compound	space group	case	method	remark	result	experimental value
ClHLi2O	Pnma	-	SevenNet-l3i5 (machine-learned potential)	-	V/N 15 Å³/atom	-
L12 Ni3Pd	-	-	r2SCAN	-	B_0 205 GPa	-
L12 PtAu3	Pm-3m	+0.5% uniaxial strain along [111]	r2SCAN	-	theoretical band gap 0.0 eV	-
MoO9W2	P-3m1	-	PBE	-	lowest zone-center optical phonon frequency (negative if imaginary) -337.2 1/cm	-
rock-salt PbTe	-	-0.5% biaxial strain in the (001) plane	PET-OMat-S (machine-learned potential)	-	E_strained − E_unstrained 0.541 meV/atom; average of the two in-plane principal stresses (tension taken as positive) -0.496 GPa	-
CdSe2Zn	Cm	-	PBEsol	-	formation energy -0.6 eV/atom	-
Cu2NiTe3	P-6m2	-	r2SCAN	doubtful: it includes the strain energy of another functional's geometry	formation energy 0.0 eV/atom	-
HfTiSi4	Amm2	+3% biaxial strain in the (001) plane	PET-OMat-S (machine-learned potential)	-	E_strained − E_unstrained 23.29 meV/atom; average of the two in-plane principal stresses (tension taken as positive) 7.669 GPa	-
Ag2Si2Sr	I4/mmm	-	LDA	-	crystallographic density D_x 6.285 g/cm^3; average distance from each atom to its closest neighbor 2.607 Å; a 4.302 Å; unit-cell edge length c 10.27 Å; average Si-site bond length (5 nearest neighbors) 2.520 Å	density 5.94 g/cm³ (ThCr2Si2 type, X-ray density, X-ray diffraction), a = 4.383, c = 10.464 Å (X-ray powder diffraction)
tetragonal FeTe	-	-	r2SCAN+rVV10	-	density of electronic states g(E) within roughly 0.2 eV on either side of the Fermi level 0.560 states/eV per atom; Fermi velocity averaged over the Fermi surface 4.113 10⁵ m/s; spin polarisation near the Fermi level 26.37 %; largest local magnetic moment (spin contribution) 2.602 μ_B	ordered moment 2.3 μB (for Fe, approximate)
B2 CoFe	-	-	r2SCAN+rVV10	-	V/N 11 Å³/atom	volume 11.66 Å³/atom (diffraction)
bixbyite Al2O3	Ia-3	-	r2SCAN	-	electron effective mass m* 0.40 m_0	-